{"formula": "luzonite Cu3AsS4", "case": "(100) biaxial strain, ε = -2.4%", "xc": "DFT-PBEsol", "volume per atom [Å³/atom]": 17.5, "expt.": "unstrained Cu3AsS4 (Pmn21): volume = 18.27 Å³/atom (diffraction)"}
{"formula": "Sc2SiSe", "sg": "R-3m", "xc": "DFT-r2SCAN", "volume per atom [Å³/atom]": 20.7}